crystal  symmetry  experimental value  functional  rigidity modulus [GPa]  elastic modulus [GPa]
CaCu5-type LaNi₅  -  shear modulus = 55.5 GPa (single crystal), Young's modulus = 162.8 GPa (0 K, resonant ultrasound)  r²SCAN  63  165
Ti2GaSi3  Amm2  -  r²SCAN  108  256
Pd₆Hg₂B  Fm-3m  -  r²SCAN  39  108
NiP₄O₁₁  P-1  -  r2SCAN+U  39  88